Simulation summary

Calculations on InAu8 [I4/mmm] (under uniaxial strain of -2.25% in the [110] direction) with DFT-r2SCAN yield a volume per atom of 18 Å³ per atom.

Calculations on LiTlTiF6 [P312] with DFT-HSE06 yield a volume per atom of 16 Å³ per atom.

With DFT-r2SCAN, we obtain for Ir2ZnGe [Fm-3m] a volume per atom of 14 Å³ per atom.

Calculations on Pb3O4 (lead tetroxide) [Pbam] (under uniaxial strain of +0.5% in the [100] direction) with DFT-r2SCAN yield a volume per atom of 17 Å³ per atom. In experiments on unstrained Pb3O4 (P42/mbc), the volume is 18.20 Å³/atom (293 K, diffraction).

With DFT-r2SCAN, we obtain for CdNi6Ta [P4/mmm] (under biaxial strain of -1% in the (001) plane) a volume per atom of 12 Å³ per atom.

With DFT-PBEsol, we obtain for LuKTe4 [P4/nbm] a volume per atom of 32 Å³ per atom.

Calculations on PuS (plutonium monosulphide) [Pm-3m] with vdW-DF2 yield a volume per atom of 23 Å³ per atom. In the lab, PuS (Fm-3m) shows a volume of 21.27 Å³/atom (diffraction).

Calculations on Mn6ZrGe6 [P6/mmm] (magnetic configuration: parallel) with DFT-r2SCAN yield a volume per atom of 14 Å³ per atom. In the lab, Mn6ZrGe6 (P6/mmm) shows a volume of 14.27 Å³/atom (diffraction).

Calculations on PtW8 [I4/mmm] (at 4 gigapascals) with GFN1-xTB (tight binding) yield a volume per atom of 17 Å³ per atom.

Calculations on PdCu8 [I4/mmm] (+1.2% uniaxial strain along [001]) with MEAM (force field) yield a volume per atom of 12 Å³ per atom.

Calculations on Ti2MnFePd2Al2 [P-4m2] with mBEEF yield a volume per atom of 14 Å³ per atom.

Calculations on Cu2SnIn [P-6m2] with DFT (LDA) yield a volume per atom of 17 Å³ per atom.

Calculations on alpha-rhombohedral elemental boron (under biaxial strain of +0.8% in the (11-20) plane) with DFT-r2SCAN yield a volume per atom of 7 Å³ per atom. Experiment gives unstrained B (R-3m) a volume of 7.32 Å³/atom (diffraction).

Calculations on NiRu2W [P4/mmm] with rMS-RPBEl yield a volume per atom of 13 Å³ per atom.

Calculations on Co4MgIn3 [P4/mmm] with r²SCAN+rVV10 yield a volume per atom of 14 Å³ per atom.

With DFT-HSE06, we obtain for Sr2IrAl2 [C2/m] a volume per atom of 27 Å³ per atom.

Calculations on NiRuSi [P4/nmm] with rMS-RPBEl yield a volume per atom of 12 Å³ per atom.

Calculations on beta-indium(II) selenide (under biaxial strain of +2% in the (0001) plane) with r²SCAN+D3(BJ) yield a volume per atom of 30 Å³ per atom.

Calculations on Mo2TaSe2Te4 [P3m1] with DFT (LDA) yield a volume per atom of 23 Å³ per atom.

With DFT-PBEsol, we obtain for Al6Si5 [R-3c] (at 5 gigapascals) a volume per atom of 18 Å³ per atom.

With HSE06+D3, we obtain for SnF4 (stannic fluoride) [C2/c] (at 1 gigapascals) a volume per atom of 12 Å³ per atom. Experiment gives SnF4 (I4/mmm) at ambient pressure a volume of 13.01 Å³/atom (diffraction).

With DFT-r2SCAN, we obtain for BiAuSr [P-6m2] a volume per atom of 31 Å³ per atom. As measured, BiAuSr (P63/mmc) has a volume of 28.80 Å³/atom (diffraction).

Calculations on C16H16N2Se4 [P-1] with r²SCAN+D3(BJ) yield a volume per atom of 11 Å³ per atom.

Calculations on IrNb5 [Cmmm] with DFT-r2SCAN yield a volume per atom of 17 Å³ per atom.